tin dioxide (SnO2) (P4_2/nmc) by DFT-PBEsol (remark: doubtful) -> volume 11 Å³/atom; vs measured: SnO2 (P42/mnm): volume 11.92 Å³/atom (diffraction)
Ti4Co7Ge6 (Im-3m), under 6 GPa by DFT-PBE -> volume 13 Å³/atom
GeSi9C4 (Cm), biaxial ε∥ = +1%, (100) plane by DFT-PBEsol -> volume 14 Å³/atom
cubic cesium zirconium iodide, biaxial ε∥ = -0.8%, (001) plane by DFT-PBEsol -> volume 42 Å³/atom
beta-brass (CuZn) (Pm-3m) by DFT (LDA) -> volume 12 Å³/atom; vs measured: volume 12.77 Å³/atom (diffraction)
CaSnTi2O6 (Amm2) by DFT-PBE -> volume 13 Å³/atom
Na2HCl (R-3m) by PBEsol+D3(BJ) -> volume 17 Å³/atom
Ga2AsSb (P3m1) by DFT-PBE -> volume 27 Å³/atom
YInAl2N4 (Cm) by PET-OMat-S (machine-learned potential) -> volume 11 Å³/atom
FePt2 (I4/mmm) by DFT (r2SCAN) -> volume 14 Å³/atom
WZ indium arsenide by PET-MAD-S 1.6 (machine-learned potential) -> volume 28 Å³/atom; vs measured: InAs (F-43m): volume 27.79 Å³/atom (diffraction)
ZnGeO2 (Cm) by rev-vdW-DF2 -> volume 13 Å³/atom
NiHfO3 (R-3) by PET-OMat-S (machine-learned potential) -> volume 12 Å³/atom
ZrPt2Se6 (P-3m1) by GFN1-xTB (tight binding) (remark: doubtful: it relaxed to a cell whose proportions differ from the given one's by over 8%) -> volume 20 Å³/atom
Pt3NiGe2Si2 (Pm), biaxial ε∥ = -1.5%, (001) plane by DFT-PBEsol -> volume 15 Å³/atom
SnGeTi2O8 (P3) by MACE-MPA-0 (machine-learned potential) -> volume 23 Å³/atom
Mo2Co (Fm-3m), under 10 GPa by EAM (force field) -> volume 16 Å³/atom
Ga5AlP4As2 (Cm) by DFT (r2SCAN) -> volume 21 Å³/atom
Ti3V3C2N4 (C2/m) by DFT (r2SCAN) -> volume 9 Å³/atom
HfTiN2 (P-6m2) by DFT-PBEsol -> volume 11 Å³/atom
wurtzite GaAs (P63mc), at 1 GPa by GFN1-xTB (tight binding) -> volume 24 Å³/atom; vs measured: GaAs (F-43m) at ambient pressure: volume 22.59 Å³/atom (diffraction)
vaterite calcium carbonate (Ama2 model) by PET-OMat-S (machine-learned potential) -> volume 13 Å³/atom; vs measured: volume 12.51 Å³/atom (293 K, diffraction)
GeHg2SnO5 (P3m1), under 1.5 GPa by r2SCAN+D3(BJ) -> volume 14 Å³/atom
wurtzite cadmium sulfide, biaxial ε∥ = +3%, (0001) plane by Stillinger-Weber (force field) -> volume 26 Å³/atom; vs measured: unstrained CdS (P63mc): volume 25.12 Å³/atom (diffraction)